[HSE06 hybrid DFT] Ca2Pd2Cu4P5 (I4/mmm), neutral Ca monovacancy (V_Ca), 26-atom cell, from the pure elements (remark: doubtful: it includes the strain energy of another functional's geometry): E_form = 3.42 eV
[DFT (PBEsol)] NbW2MoB4 (Amm2), neutral W monovacancy (V_W), 24-atom cell, from the pure elements: E_form = 2.34 eV
[r2SCAN+rVV10] CdI2-type silicon disulfide (P-3m1), Se-for-Si substitution (Se_Si), 1 in 9: computed largest gap near EF = 1.714 eV, computed ε(lowest unoccupied) − ε(highest occupied) = 1.714 eV
[rigid-ion Morse (force field)] calcium orthostannate (Ca2SnO4) (Pbam): cell volume per atom = 13.2 Å³ per atom; vs experimental value: volume = 13.02 Å³/atom (diffraction)